DFT results

With DFT-HSE06, we obtain for the lanthanum cadmium sulfide La2CdS4 [Fd-3m, cubic] a calculated minimum direct energy gap of 1.931 eV. Measurements on La2CdS4 (alloy, I-43d) find a band gap of 2.6 eV (300 K, optical).

With HISS, we obtain for Al2SiO5 [Cmcm, orthorhombic] (on the lattice of Al2TiO5) a calculated minimum direct energy gap of 7.834 eV and a direction-averaged hole mass m_h (harmonic mean) of 1.739 m_e. When unstrained Al2SiO5 (Pnma) is measured, the band gap is 9.1 eV (single crystal, XPS valence edge plus core-level electron energy loss onset).

Calculations on ordered Ga0.75Al0.25P0.5Sb0.25As0.25 [P1, triclinic] with ωB97X yield a calculated minimum direct energy gap of 5.239 eV.

With GW (G0W0@r²SCAN), we obtain for CdPb3S2Se2 [R3m, rhombohedral] (-1.5% biaxial strain in the (11-20) plane) a calculated minimum direct energy gap of 0.982 eV.